Relaxed structures from a DFT study of Ir on Pb's site in Pb2ZrTiO6 (R3m)

They can include metastable forms and reference structures, such as a clean host or a free molecule. Learned potentials proposed many of the starting structures, and made any amorphous part.

A periodic cell (IrO36Pb11Ti6Zr6, charge +1, atomic moments summing to 1.9 μB), relaxed in r2SCAN with forces of up to 0.14 eV/Å left:
60
Lattice="5.7339 -6.621 -4.7477 -2.867 8.2762 -4.7477 5.7339 6.621 4.7477" pbc="T T T"
O 4.05 2.501 -7.679
Ti 2.798 1.699 -6.195
O 4.316 0.81 -5.355
O 5.8 -1.68 -5.277
O 4.295 5.732 -5.34
O 7.063 5.667 -5.285
O 2.875 3.242 -5.209
O 1.356 5.836 -5.243
Pb 5.68 3.374 -4.837
Ir -1.758 7.679 -4.294
Zr 5.703 0.06 -3.933
Zr 8.553 4.889 -3.916
Zr 2.896 5.02 -3.935
O 8.578 6.778 -2.953
O 4.199 -0.926 -2.893
O 7.165 -0.944 -2.859
O 4.379 4.022 -2.882
O 1.417 4.098 -2.851
O 4.169 9.054 -2.929
O 5.825 1.722 -2.832
O 7.127 4.059 -2.808
O 2.918 6.691 -2.804
O 1.435 8.994 -2.822
Pb 5.998 -3.137 -2.624
O 7.036 8.961 -2.581
Pb 2.721 1.884 -2.534
Pb 5.695 6.764 -2.456
Pb 8.418 1.673 -2.437
Pb 0.294 6.456 -2.443
Ti 2.997 -1.728 -1.698
Ti 8.68 -1.636 -1.484
Ti -0.038 3.264 -1.471
Ti 5.699 3.339 -1.495
Ti 2.9 8.316 -1.528
O 2.658 0.011 -0.649
O 1.484 2.59 -0.565
O 4.398 7.533 -0.577
O 2.958 9.959 -0.574
O 8.473 -0.022 -0.53
O 4.317 2.446 -0.526
O 7.13 2.458 -0.524
O 10.028 2.514 -0.503
O 5.697 4.94 -0.538
O 7.262 7.28 -0.494
O 1.536 7.434 -0.49
O 4.202 12.596 -0.54
Pb 8.479 5.099 -0.202
Pb 5.879 0.134 -0.116
Pb 2.779 4.96 -0.078
Pb 5.729 9.951 -0.053
Zr 2.914 1.655 0.822
Zr 8.732 1.615 0.879
Zr 5.689 6.628 0.919
O 7.195 5.603 1.793
O 2.754 3.367 1.871
O 4.185 5.699 1.915
O 5.82 8.4 1.88
O 4.396 10.767 1.889
O 8.473 3.314 2.014
Pb 5.856 3.41 2.166

A periodic cell (IrO36Pb11Ti6Zr6, charge +3), relaxed in r2SCAN with forces of up to 0.16 eV/Å left:
60
Lattice="5.7339 -6.621 -4.7477 -2.867 8.2762 -4.7477 5.7339 6.621 4.7477" pbc="T T T"
O 3.067 0.467 -8.12
O 1.74 2.522 -7.645
O 4.304 2.556 -7.466
Ti 2.801 1.696 -6.129
O 4.265 0.724 -5.377
O 7.113 5.658 -5.353
O 4.248 5.744 -5.298
O 2.78 3.181 -5.058
O 1.337 5.921 -5.119
O 5.568 -1.922 -4.998
Pb 5.782 3.47 -4.843
Ir 6.121 -6.005 -4.352
Zr 8.617 5.095 -3.963
Zr 5.589 -0.017 -3.911
Zr 2.794 4.942 -3.893
O 3.084 -3.184 -2.92
O 0.168 1.814 -2.949
O 5.937 1.791 -2.919
O 3.044 6.729 -2.874
O 7.175 -0.853 -2.84
O 4.444 4.148 -2.834
O 7.157 4.256 -2.822
O 1.504 8.962 -2.804
Pb 5.943 -3.164 -2.655
O 4.397 9.151 -2.659
Pb 8.325 1.666 -2.647
Pb -0.053 6.837 -2.639
O 4.193 -0.63 -2.541
Pb 2.611 1.523 -2.493
O 1.447 4.187 -2.49
Pb 5.548 6.565 -2.539
Ti 2.876 -1.813 -1.643
Ti 5.692 3.346 -1.581
Ti 0.006 3.405 -1.624
Ti 8.636 -1.629 -1.508
Ti 2.812 8.251 -1.514
O 4.335 12.116 -0.719
O 4.387 2.387 -0.6
O 7.391 2.585 -0.59
O 1.461 7.27 -0.581
O 7.18 7.332 -0.632
O 8.365 -0.098 -0.453
O 10.498 1.667 -0.491
O 5.77 4.896 -0.494
O 4.285 7.383 -0.52
O 1.341 2.335 -0.37
O 2.859 9.8 -0.388
Pb 5.841 -0.224 -0.254
O 2.187 -0.016 -0.295
Pb 8.336 4.913 -0.286
Pb 5.456 9.829 -0.317
Pb 2.749 5.142 -0.145
Zr 8.615 1.574 0.812
Zr 3.085 1.771 0.83
Zr 5.665 6.633 0.905
O 2.79 3.417 1.885
O 7.225 5.672 1.864
O 4.203 5.73 1.966
O 4.353 10.783 2.037
Pb 5.75 3.468 2.206

A periodic cell (IrO36Pb11Ti6Zr6, charge -1), relaxed in r2SCAN with forces of up to 0.49 eV/Å left:
60
Lattice="5.7339 -6.621 -4.7477 -2.867 8.2762 -4.7477 5.7339 6.621 4.7477" pbc="T T T"
O 4.026 2.519 -7.646
Ti 2.847 1.706 -6.237
O 4.337 0.833 -5.358
O 4.274 5.729 -5.348
O 7.042 5.677 -5.281
O 1.369 5.816 -5.267
O 5.788 -1.729 -5.22
O 2.823 3.259 -5.217
Pb 0.094 3.311 -4.837
Pb 5.808 3.431 -4.84
Ir -1.596 7.514 -4.184
Zr 5.67 0.05 -3.924
Zr 2.927 4.999 -3.895
Zr 8.634 4.986 -3.913
O 7.147 -0.953 -2.857
O 4.214 -0.918 -2.879
O 7.152 4.041 -2.882
O 1.41 4.108 -2.871
O 4.414 4.059 -2.866
O 2.943 6.751 -2.853
O 8.451 6.752 -2.874
O 4.106 9.202 -2.933
O 5.826 1.715 -2.813
O 1.391 8.993 -2.808
Pb 5.878 -3.113 -2.555
O 6.993 9.006 -2.573
Pb 2.623 1.729 -2.548
Pb 8.382 1.736 -2.494
Pb 0.245 6.542 -2.489
Pb 5.863 6.744 -2.46
Ti 2.905 -1.673 -1.599
Ti 8.661 -1.63 -1.495
Ti -0.049 3.29 -1.488
Ti 5.67 3.318 -1.492
Ti 2.91 8.282 -1.489
O 2.77 0.054 -0.684
O 4.226 12.425 -0.661
O 7.169 2.494 -0.571
O 1.509 2.587 -0.611
O 4.416 7.564 -0.592
O 2.868 9.963 -0.584
O 8.438 -0.041 -0.506
O 4.355 2.468 -0.473
O 10.044 2.483 -0.543
O 5.756 4.957 -0.546
O 7.249 7.33 -0.493
O 1.588 7.458 -0.414
Pb 5.83 0.106 -0.073
Pb 2.707 4.895 -0.06
Pb 8.471 5.027 -0.118
Zr 2.819 1.611 0.832
Zr 8.721 1.632 0.847
Zr 5.665 6.593 0.905
O 7.233 5.721 1.82
O 2.751 3.371 1.857
O 8.516 3.397 1.87
O 4.145 5.743 1.914
O 5.865 8.387 1.854
O 4.409 10.744 1.897
Pb 5.831 3.203 2.177

A periodic cell (IrO36Pb11Ti6Zr6, atomic moments summing to 0.9 μB), relaxed in r2SCAN with forces of up to 0.24 eV/Å left:
60
Lattice="5.7339 -6.621 -4.7477 -2.867 8.2762 -4.7477 5.7339 6.621 4.7477" pbc="T T T"
O 4.022 2.526 -7.643
Ti 2.841 1.722 -6.207
O 4.328 0.828 -5.351
O 5.799 -1.699 -5.253
O 4.273 5.738 -5.345
O 7.039 5.68 -5.265
O 1.359 5.803 -5.27
O 2.826 3.258 -5.193
Pb 0.085 3.321 -4.831
Pb 5.798 3.423 -4.837
Ir -1.673 7.559 -4.228
Zr 5.672 0.055 -3.917
Zr 2.933 5.001 -3.9
Zr 8.624 4.951 -3.935
O 7.152 -0.954 -2.864
O 4.218 -0.922 -2.867
O 1.417 4.118 -2.856
O 4.416 4.059 -2.864
O 7.16 4.052 -2.864
O 8.527 6.784 -2.91
O 4.107 9.188 -2.931
O 5.835 1.723 -2.817
O 2.926 6.742 -2.844
O 1.386 8.989 -2.811
Pb 5.91 -3.118 -2.566
O 7.001 8.998 -2.571
Pb 8.386 1.734 -2.487
Pb 2.623 1.761 -2.539
Pb 0.298 6.51 -2.446
Pb 5.823 6.74 -2.437
Ti 2.937 -1.73 -1.659
Ti 8.671 -1.63 -1.491
Ti -0.048 3.29 -1.487
Ti 5.67 3.315 -1.489
Ti 2.912 8.286 -1.506
O 4.217 12.454 -0.664
O 2.702 -0.012 -0.622
O 7.161 2.493 -0.562
O 1.5 2.586 -0.595
O 4.409 7.557 -0.595
O 2.869 9.955 -0.579
O 8.435 -0.033 -0.508
O 4.346 2.45 -0.482
O 10.04 2.498 -0.537
O 5.751 4.955 -0.539
O 7.255 7.315 -0.508
O 1.565 7.431 -0.457
Pb 8.454 5.032 -0.155
Pb 5.84 0.11 -0.089
Pb 2.72 4.923 -0.059
Zr 2.832 1.638 0.847
Zr 8.731 1.609 0.842
Zr 5.672 6.597 0.915
O 7.242 5.723 1.81
O 2.76 3.374 1.874
O 8.496 3.383 1.877
O 4.154 5.742 1.922
O 5.87 8.4 1.853
O 4.41 10.759 1.89
Pb 5.845 3.215 2.161

A periodic cell (IrO36Pb11Ti6Zr6, charge +4, atomic moments summing to 2.8 μB), relaxed in r2SCAN with forces of up to 0.18 eV/Å left:
60
Lattice="5.7339 -6.621 -4.7477 -2.867 8.2762 -4.7477 5.7339 6.621 4.7477" pbc="T T T"
O 4.292 2.371 -7.656
O 1.515 2.529 -7.362
Ti 2.764 1.694 -6.201
O 4.316 0.566 -5.526
O 1.294 5.614 -5.373
O 5.895 -1.701 -5.27
O 7.053 5.652 -5.259
O 4.217 5.89 -5.301
O 3.061 3.151 -5.106
Pb 5.581 3.392 -4.864
Ir -1.476 7.522 -4.107
Zr 8.477 4.832 -3.959
Zr 2.829 5.014 -3.992
Zr 5.723 0.12 -3.89
O 8.575 6.806 -3.048
O 4.245 -1.007 -2.921
O 5.528 1.832 -2.909
O 2.321 6.693 -2.871
O 4.275 8.753 -2.916
O 7.2 -0.777 -2.844
O 1.384 4.031 -2.837
O 4.4 4.32 -2.847
O -1.245 4.467 -2.819
O 1.645 9.322 -2.826
Pb 5.955 -3.048 -2.66
O 7.174 4.038 -2.717
Pb 2.856 1.901 -2.536
Pb 5.639 6.631 -2.46
Pb 8.595 1.579 -2.419
Pb 0.2 6.204 -2.272
Ti 2.972 -1.78 -1.799
Ti 2.848 8.348 -1.571
Ti 8.686 -1.619 -1.471
Ti 0.013 3.137 -1.462
Ti 5.763 3.35 -1.48
O 8.591 0.015 -0.55
O 4.218 2.554 -0.613
O 4.22 7.281 -0.625
O 1.358 7.485 -0.603
O 7.017 2.329 -0.505
O 1.387 2.41 -0.526
O 9.922 2.614 -0.523
O 7.215 7.379 -0.504
O 3.067 9.873 -0.48
O 4.211 12.606 -0.494
O 2.827 -0.081 -0.416
O 5.784 4.895 -0.418
Pb 8.614 5.029 -0.316
Pb 5.848 0.124 -0.153
Pb 2.906 5.149 -0.138
Pb 5.708 9.995 -0.101
Zr 8.736 1.561 0.881
Zr 3.004 1.83 0.851
Zr 5.749 6.635 0.927
O 8.337 3.307 1.941
O 2.704 3.446 1.936
O 4.22 5.688 1.92
O 7.24 5.754 1.938
O 5.547 8.442 1.863
Pb 5.793 3.484 2.07

A periodic cell (IrO36Pb11Ti6Zr6, charge +1, atomic moments summing to 1.9 μB), relaxed in r2SCAN with forces of up to 0.17 eV/Å left:
60
Lattice="5.7339 -6.621 -4.7477 -2.867 8.2762 -4.7477 5.7339 6.621 4.7477" pbc="T T T"
O 4.33 2.366 -7.612
Ti 2.827 1.615 -6.229
O 5.549 -1.656 -5.287
O 4.32 0.841 -5.35
O 2.972 3.337 -5.331
O 4.373 5.771 -5.3
O 7.205 5.816 -5.341
O 1.487 5.875 -5.296
Pb 3.026 -1.74 -4.963
Pb 5.5 3.43 -4.905
Pb 3.053 8.087 -4.757
Zr 5.811 -0.016 -3.999
Zr 8.544 4.995 -3.895
Zr 2.781 4.873 -3.834
O 4.107 -0.752 -2.913
O 5.581 1.797 -2.895
O 4.456 4.235 -2.903
O 1.556 9.015 -2.937
O 7.339 9.122 -2.879
O 3.027 -3.219 -2.839
O 7.196 -0.896 -2.845
O 1.28 4.098 -2.783
O 7.119 4.086 -2.768
O 2.976 6.661 -2.835
O 8.646 6.715 -2.835
O 4.306 9.012 -2.778
Pb -0.122 6.75 -2.551
Pb 5.719 -3.348 -2.455
Pb 8.819 1.734 -2.528
Pb 5.509 6.616 -2.483
Ir 3.981 1.009 -1.984
Ti 2.801 -1.813 -1.551
Ti 8.603 -1.616 -1.537
Ti 0.077 3.288 -1.491
Ti 5.841 3.42 -1.532
Ti 2.84 8.329 -1.521
O 2.83 0.051 -0.701
O 4.201 2.5 -0.714
O 9.921 2.537 -0.579
O 1.442 7.396 -0.593
O 2.872 9.921 -0.556
O 8.624 -0.01 -0.521
O 7.069 2.516 -0.456
O 5.613 4.968 -0.514
O 4.263 7.438 -0.507
O 7.181 7.468 -0.508
O 4.385 12.342 -0.474
O 1.242 2.502 -0.337
Pb 3.007 5.124 -0.108
Pb -0.002 0.092 -0.038
Pb 5.566 9.88 -0.031
Zr 2.852 1.698 0.836
Zr 8.602 1.644 0.86
Zr 5.855 6.63 0.919
O 2.986 3.387 1.892
O 4.199 5.774 1.862
O 4.283 10.646 1.864
O 7.129 5.53 1.963
O 5.6 8.348 1.963
Pb 5.604 3.382 2.221

A periodic cell (IrO36Pb11Ti6Zr6, charge +3, atomic moments summing to 1.8 μB), relaxed in r2SCAN with forces of up to 0.25 eV/Å left:
60
Lattice="5.7339 -6.621 -4.7477 -2.867 8.2762 -4.7477 5.7339 6.621 4.7477" pbc="T T T"
O 4.4 2.341 -7.618
O 3.024 0.017 -7.489
Ti 2.817 1.645 -6.282
O 5.798 -1.607 -5.365
O 2.993 3.41 -5.401
O 4.369 0.96 -5.24
O 7.18 5.885 -5.193
O 4.256 6.012 -5.225
Pb 5.55 3.162 -4.973
O 1.384 6.033 -5
Zr 8.559 4.947 -3.968
Zr 2.874 4.98 -3.969
Zr 5.628 -0.041 -3.941
O 4.614 4.194 -3.026
O 7.344 -0.776 -2.857
O 1.62 8.953 -2.911
O 7.374 9.097 -2.898
Pb 8.303 1.605 -2.756
O 5.875 1.723 -2.814
Pb 5.562 -3.513 -2.666
O 7.303 4.03 -2.676
O 3.064 -3.403 -2.574
O 4.398 -0.963 -2.645
O 1.898 3.689 -2.611
O 3.051 6.567 -2.625
Pb 5.539 6.609 -2.59
Pb -0.217 6.668 -2.641
O 4.433 8.968 -2.642
O 0.433 1.585 -2.477
Ir 2.316 1.997 -1.827
Ti 2.832 -1.759 -1.696
Ti 5.656 3.338 -1.653
Ti 2.827 8.252 -1.572
Ti 8.552 -1.612 -1.527
Ti -0.244 3.4 -1.509
O 2.671 0.345 -0.953
O 3.994 2.601 -0.815
O 5.738 4.98 -0.594
Pb 5.59 -0.227 -0.492
O 8.687 0.046 -0.547
O 9.96 2.663 -0.465
Pb 8.267 4.908 -0.488
O 7.246 7.48 -0.504
O 3 9.931 -0.535
Pb 5.475 9.865 -0.531
O 4.332 12.528 -0.511
O 7.026 2.56 -0.377
O 1.546 7.492 -0.431
O 1.348 2.593 -0.297
O 4.347 7.5 -0.338
Pb 2.892 5.229 -0.173
Zr 8.458 1.622 0.751
Zr 5.801 6.67 0.866
Zr 2.977 1.707 1.019
O 7.276 5.458 1.757
O 4.55 10.698 1.815
O 4.376 5.674 1.949
O 2.949 3.353 2.086
Pb 5.64 3.552 2.192
Pb 5.601 6.531 4.624

A periodic cell (IrO36Pb11Ti6Zr6, charge -1), relaxed in r2SCAN with forces of up to 0.42 eV/Å left:
60
Lattice="5.7339 -6.621 -4.7477 -2.867 8.2762 -4.7477 5.7339 6.621 4.7477" pbc="T T T"
O 4.275 2.483 -7.619
Ti 2.833 1.623 -6.237
O 4.338 0.869 -5.356
O 7.198 5.794 -5.354
O 5.597 -1.628 -5.303
O 2.957 3.335 -5.325
O 4.364 5.774 -5.308
O 1.434 5.892 -5.245
Pb 5.56 3.362 -4.882
Pb 3.087 8.103 -4.851
Zr 5.749 -0.002 -3.921
Zr 2.779 4.878 -3.862
Zr 8.541 5.01 -3.897
O 4.082 -0.829 -2.92
O 5.644 1.834 -2.911
O 4.456 4.233 -2.929
O 8.687 6.746 -2.867
O 1.53 8.979 -2.902
O 7.32 9.105 -2.869
O 7.194 -0.879 -2.838
O 1.276 4.105 -2.809
O 7.117 4.103 -2.803
O 2.969 6.619 -2.774
O 4.294 9.069 -2.734
Pb 5.97 -3.446 -2.56
Pb 8.754 1.795 -2.496
Pb 5.474 6.53 -2.501
Pb -0.059 6.699 -2.471
Ir 4.13 0.922 -1.773
Ti 2.889 -1.718 -1.533
Ti 8.632 -1.638 -1.543
Ti 0.048 3.313 -1.489
Ti 5.766 3.347 -1.543
Ti 2.838 8.312 -1.514
O 2.658 -0.006 -0.61
O 8.64 -0.006 -0.566
O 9.927 2.54 -0.576
O 4.194 2.66 -0.617
O 5.669 5.003 -0.586
O 1.421 7.416 -0.556
O 4.343 12.302 -0.575
O 7.082 2.506 -0.495
O 4.282 7.447 -0.512
O 7.211 7.462 -0.504
O 2.871 9.885 -0.508
O 1.235 2.523 -0.357
Pb 0.069 0.11 -0.064
Pb 8.603 4.912 -0.111
Pb 2.939 5.025 -0.091
Pb 5.548 9.937 -0.067
Zr 2.943 1.642 0.772
Zr 8.619 1.633 0.888
Zr 5.799 6.669 0.875
O 4.213 5.695 1.829
O 4.3 10.67 1.845
O 2.817 3.374 1.867
O 8.643 3.399 1.886
O 7.105 5.543 1.885
O 5.583 8.356 1.955
Pb 5.792 3.455 2.229

A periodic cell (IrO36Pb11Ti6Zr6, atomic moments summing to 0.9 μB), relaxed in r2SCAN with forces of up to 0.28 eV/Å left:
60
Lattice="5.7339 -6.621 -4.7477 -2.867 8.2762 -4.7477 5.7339 6.621 4.7477" pbc="T T T"
O 4.336 2.388 -7.603
O 1.623 2.509 -7.628
Ti 2.828 1.611 -6.241
O 5.554 -1.647 -5.286
O 4.33 0.858 -5.344
O 2.971 3.334 -5.331
O 4.373 5.784 -5.306
O 7.216 5.822 -5.347
O 1.493 5.861 -5.296
Pb 5.491 3.369 -4.908
Pb 3.07 8.085 -4.778
Zr 5.779 0.02 -3.945
Zr 8.54 4.991 -3.895
Zr 2.774 4.874 -3.84
O 3.03 -3.223 -2.853
O 4.122 -0.791 -2.884
O 5.674 1.864 -2.94
O 4.457 4.241 -2.921
O 8.671 6.73 -2.851
O 1.569 9.018 -2.935
O 7.206 -0.891 -2.849
O 1.279 4.098 -2.786
O 2.971 6.645 -2.807
O 7.127 4.141 -2.736
O 4.318 9.029 -2.744
Pb 5.704 -3.361 -2.462
Pb 8.824 1.709 -2.522
Pb 5.5 6.558 -2.481
Pb -0.106 6.733 -2.519
Ir 4.103 0.95 -1.894
Ti 2.797 -1.76 -1.524
Ti 8.606 -1.633 -1.54
Ti 0.071 3.305 -1.487
Ti 5.828 3.383 -1.545
Ti 2.834 8.314 -1.515
O 4.218 2.523 -0.697
O 2.748 -0.005 -0.647
O 9.919 2.543 -0.583
O 1.43 7.4 -0.588
O 8.633 -0.005 -0.542
O 5.607 4.974 -0.532
O 4.265 7.441 -0.499
O 7.184 7.469 -0.52
O 2.864 9.908 -0.535
O 4.383 12.314 -0.494
O 7.072 2.516 -0.449
O 1.24 2.505 -0.342
Pb 8.744 4.836 -0.187
Pb 0.038 0.092 -0.064
Pb 2.981 5.096 -0.093
Pb 5.554 9.885 -0.045
Zr 2.87 1.67 0.803
Zr 8.605 1.634 0.877
Zr 5.854 6.626 0.901
O 2.993 3.384 1.868
O 7.128 5.516 1.94
O 4.206 5.772 1.852
O 4.293 10.653 1.858
O 5.597 8.343 1.957
Pb 5.61 3.378 2.218

A periodic cell (IrO36Pb11Ti6Zr6, charge +2, atomic moments summing to 2.8 μB), relaxed in r2SCAN with forces of up to 0.10 eV/Å left:
60
Lattice="5.7339 -6.621 -4.7477 -2.867 8.2762 -4.7477 5.7339 6.621 4.7477" pbc="T T T"
O 4.32 2.351 -7.59
Ti 2.834 1.612 -6.22
O 4.323 0.822 -5.363
O 2.972 3.34 -5.326
O 4.384 5.768 -5.284
O 7.213 5.821 -5.335
O 1.483 5.904 -5.292
O 5.522 -1.686 -5.249
Pb 3.039 -1.739 -5.021
Pb 5.482 3.447 -4.927
Pb 3.08 8.072 -4.757
Zr 5.88 -0.055 -4.085
Zr 8.541 4.98 -3.901
Zr 2.782 4.875 -3.819
O 3.06 -3.187 -2.858
O 4.112 -0.634 -2.891
O 5.475 1.716 -2.877
O 4.458 4.206 -2.895
O 1.556 9.016 -2.949
O 7.332 9.129 -2.879
O 7.213 -0.885 -2.839
O 7.122 4.027 -2.78
O 1.285 4.103 -2.76
O 3.001 6.661 -2.834
O 8.641 6.703 -2.84
O 4.319 9.009 -2.774
Pb -0.151 6.751 -2.604
Pb 5.703 -3.354 -2.455
Pb 8.817 1.723 -2.54
Pb 5.534 6.661 -2.485
Ir 3.971 1.006 -1.916
Ti 2.787 -1.837 -1.559
Ti 8.601 -1.615 -1.533
Ti 0.085 3.261 -1.493
Ti 5.841 3.448 -1.542
Ti 2.864 8.351 -1.542
O 2.802 0.1 -0.707
O 4.129 2.497 -0.733
O 9.9 2.539 -0.593
O 1.462 7.408 -0.601
O 2.887 9.925 -0.565
O 8.639 -0.007 -0.512
O 7.027 2.494 -0.46
O 5.627 4.96 -0.507
O 4.272 7.431 -0.504
O 7.178 7.469 -0.51
O 4.395 12.333 -0.471
O 1.225 2.491 -0.311
Pb 3.06 5.149 -0.132
Pb 11.418 0.07 -0.047
Pb 5.582 9.879 -0.024
Zr 8.603 1.657 0.845
Zr 2.821 1.715 0.899
Zr 5.876 6.635 0.926
O 2.985 3.39 1.928
O 4.224 5.758 1.861
O 4.285 10.651 1.868
O 7.156 5.543 1.972
O 5.609 8.346 1.977
Pb 5.588 3.397 2.218

A periodic cell (IrO36Pb11Ti6Zr6, charge +5), relaxed in r2SCAN with forces of up to 0.12 eV/Å left:
60
Lattice="5.7339 -6.621 -4.7477 -2.867 8.2762 -4.7477 5.7339 6.621 4.7477" pbc="T T T"
O 3.003 0.001 -7.282
O 4.422 2.366 -7.299
Ti 2.839 1.709 -6.632
O 5.732 -1.575 -5.376
O 1.45 5.592 -5.303
O 4.411 5.726 -5.295
O 7.244 5.809 -5.236
O 1.709 0.909 -4.976
O 3.01 2.97 -4.951
Pb 5.943 3.393 -4.928
Zr 2.955 5.088 -4.045
Zr 8.669 5.05 -3.88
Zr 5.895 -0.066 -3.832
Ir 2.126 2.056 -3.506
O 7.354 -0.94 -2.907
O 0.388 1.663 -2.859
O 5.834 1.732 -2.868
O 1.602 3.771 -2.883
O 7.262 4.003 -2.87
O 1.55 9.046 -2.907
O 7.305 9.087 -2.861
O 4.375 -0.995 -2.81
O 4.518 4.257 -2.814
O 2.826 6.636 -2.822
Pb 0.174 6.834 -2.784
O 4.263 9.004 -2.812
Pb 5.418 -3.179 -2.701
Pb 8.502 1.895 -2.657
Pb 5.485 6.564 -2.658
O 3.322 1.389 -2.538
Ti 8.607 -1.708 -1.557
Ti 2.798 -1.553 -1.648
Ti 5.638 3.272 -1.639
Ti -0.099 3.409 -1.494
Ti 2.821 8.295 -1.548
O 10.108 2.405 -0.616
O 7.233 2.513 -0.595
O 5.923 4.966 -0.587
O 4.287 7.409 -0.567
O 1.285 7.559 -0.609
O 2.886 9.911 -0.552
Pb 5.455 10.23 -0.591
O 8.735 -0.099 -0.504
O 4.416 12.329 -0.538
O 2.967 -0.145 -0.373
O 4.42 2.508 -0.442
O 1.408 2.681 -0.383
Pb 5.495 0.188 -0.254
Pb 2.748 4.749 -0.265
Pb 8.377 4.785 -0.199
Zr 8.482 1.579 0.735
Zr 2.764 1.675 0.749
Zr 5.603 6.482 0.699
O 4.486 10.582 1.804
O 8.719 3.294 1.883
O 3.087 3.389 1.903
O 7.251 5.648 1.896
Pb 5.543 3.245 2.125
O 4.389 5.791 2.062
Pb 5.454 6.578 4.132

A periodic cell (IrO36Pb11Ti6Zr6, charge +4, atomic moments summing to 0.9 μB), relaxed in r2SCAN with forces of up to 0.14 eV/Å left:
60
Lattice="5.7339 -6.621 -4.7477 -2.867 8.2762 -4.7477 5.7339 6.621 4.7477" pbc="T T T"
O 4.447 2.342 -7.37
O 3.024 0.003 -7.246
Ti 2.863 1.744 -6.628
O 5.75 -1.576 -5.368
O 1.467 5.585 -5.308
O 4.416 5.737 -5.282
O 7.229 5.789 -5.235
O 1.589 0.984 -5.055
O 3.176 2.943 -5.003
Pb 5.889 3.39 -4.928
Zr 2.957 5.021 -4.057
Zr 8.651 5.083 -3.87
Zr 5.885 -0.061 -3.82
Ir 2.024 2.09 -3.57
O 7.354 -0.941 -2.915
O 1.508 3.798 -2.921
O 7.268 4.023 -2.852
O 1.571 9.035 -2.91
O 7.331 9.114 -2.875
O 4.387 -1.011 -2.797
O 5.901 1.73 -2.844
O 4.524 4.244 -2.803
O 2.84 6.609 -2.846
Pb 0.173 6.819 -2.802
O 4.282 8.983 -2.801
Pb 5.429 -3.196 -2.71
O 0.301 1.578 -2.703
Pb 8.497 1.916 -2.666
O 3.273 1.399 -2.626
Pb 5.457 6.548 -2.626
Ti 2.813 -1.554 -1.66
Ti 5.648 3.261 -1.624
Ti 8.623 -1.703 -1.54
Ti -0.104 3.402 -1.503
Ti 2.811 8.297 -1.545
O 10.108 2.435 -0.565
O 7.255 2.539 -0.575
O 5.919 4.972 -0.57
O 4.254 7.377 -0.557
O 1.276 7.559 -0.61
Pb 5.434 10.242 -0.591
O 8.74 -0.078 -0.527
O 2.913 9.901 -0.545
O 4.421 12.335 -0.52
O 3.002 -0.168 -0.367
O 4.448 2.495 -0.431
O 1.415 2.686 -0.374
Pb 5.507 0.132 -0.238
Pb 2.735 4.771 -0.249
Pb 8.356 4.788 -0.225
Zr 8.494 1.574 0.746
Zr 2.79 1.678 0.718
Zr 5.603 6.516 0.729
O 4.455 10.596 1.827
O 8.715 3.283 1.913
O 3.083 3.376 1.902
O 7.257 5.631 1.888
Pb 5.529 3.267 2.123
O 4.394 5.744 2.06
Pb 5.511 6.69 4.085

A periodic cell (IrO36Pb11Ti6Zr6, charge +4, atomic moments summing to 2.8 μB), relaxed in r2SCAN with forces of up to 0.43 eV/Å left:
60
Lattice="5.7339 -6.621 -4.7477 -2.867 8.2762 -4.7477 5.7339 6.621 4.7477" pbc="T T T"
Ir 2.874 1.68 -9.017
O 3.299 0.233 -7.679
O 3.902 2.758 -7.642
Ti 2.855 1.657 -6.091
O 4.341 0.97 -5.214
O 2.639 3.272 -5.199
O 4.514 5.735 -5.173
O 1.446 5.992 -5.215
O 4.941 -4.998 -5.068
O 5.488 -1.865 -5.091
O 7.665 6.835 -5.101
Pb 5.817 3.326 -4.861
Zr 5.635 -0.03 -3.886
Zr 2.937 5.031 -3.95
O 7.032 4.385 -2.96
O 1.306 8.835 -2.951
O 3.234 -3.261 -2.933
O 0.263 1.784 -2.879
O 6.013 1.753 -2.851
O 7.136 8.652 -2.925
O 7.157 -1.053 -2.838
O 4.27 3.913 -2.79
O 1.285 4.301 -2.774
O 3.002 6.705 -2.778
O 4.141 9.276 -2.842
Pb 5.76 -3.222 -2.597
O 4.157 -0.603 -2.6
Pb 8.474 1.69 -2.649
Pb 2.886 1.755 -2.554
Pb 0.178 6.681 -2.577
Pb 5.726 6.536 -2.527
Ti 2.851 -1.873 -1.702
Ti 8.529 -1.494 -1.626
Ti 0.194 3.347 -1.558
Ti 5.701 3.313 -1.517
Ti 2.886 8.275 -1.505
O 8.259 0.109 -0.665
O 4.45 12.068 -0.675
O 7.408 2.748 -0.583
O 1.703 2.793 -0.575
O 5.601 4.951 -0.567
O 2.579 10.002 -0.586
O 4.471 2.271 -0.505
O 1.505 7.308 -0.523
O 7.241 7.282 -0.547
O 4.309 7.63 -0.49
O 1.739 -0.023 -0.342
Pb 8.488 4.939 -0.299
Pb 2.92 5.143 -0.266
Pb 5.656 -0.023 -0.2
Pb 5.773 9.867 -0.117
Zr 8.559 1.551 0.774
Zr 3.018 11.602 0.832
Zr 2.842 1.798 0.899
Zr 5.75 6.613 0.951
O 7.22 5.48 1.803
O 4.095 5.865 1.836
O 4.254 10.567 2
O 3.106 3.327 2.129
Pb 5.765 3.243 2.157
